| formula | symmetry | system | method | remark | heat of formation [eV per atom] | experimental value |
|---|---|---|---|---|---|---|
| Ta2O5 | Cmmm | started as Cmmm | DFT (PBEsol) | - | -2.90 | Ta2O5 (phase not stated): formation enthalpy = -488.8 kcal/mol, or -3.028 eV/atom (298 K, combustion calorimetry) |
| Mg2HgZnTe4 | P3m1, no. 156 | - | mBEEF | - | -0.69 | - |
| La3Al15Si5O37 | Cc, no. 9 | - | r2SCAN+D3(BJ) | doubtful: the cell isn't fully relaxed | -3.21 | - |
| MoPt2Se6 | C2/m, no. 12 | - | HSE06 hybrid DFT | doubtful: it includes the strain energy of another functional's geometry | -0.41 | - |
| TlTaF8 | Amm2, no. 38 | - | DFT-LDA | doubtful: it relaxed to a cell whose proportions differ from the given one's by over 8% | -2.81 | - |
| CsSnI2Br | Pmmm, no. 47 | - | DFT (PBEsol) | - | -1.17 | - |
| NbCo2Al | P4/mmm, no. 123 | - | r2SCAN meta-GGA | - | -0.28 | - |
| LiFeI4 | P2/m | - | HSE06 hybrid DFT | doubtful: it includes the strain energy of another functional's geometry | -0.77 | - |
| Mn2CoInN | P4/mmm, no. 123 | - | DFT (PBEsol) | - | -0.23 | - |
| Ta2CdBr6 | C2/m | - | r2SCAN+D3(BJ) | - | -0.96 | - |
| potassium hexachlorotantalate(IV) (K2TaCl6) | Fm-3m, no. 225 | - | SCAN | doubtful: it includes the strain energy of another functional's geometry | -1.83 | formation enthalpy = -1684 kJ/mol (powder, 298.15 K, National Bureau of Standards evaluation of thermochemical measurements) |
| In3AlO | Pm-3m | - | r2SCAN meta-GGA | - | -0.11 | - |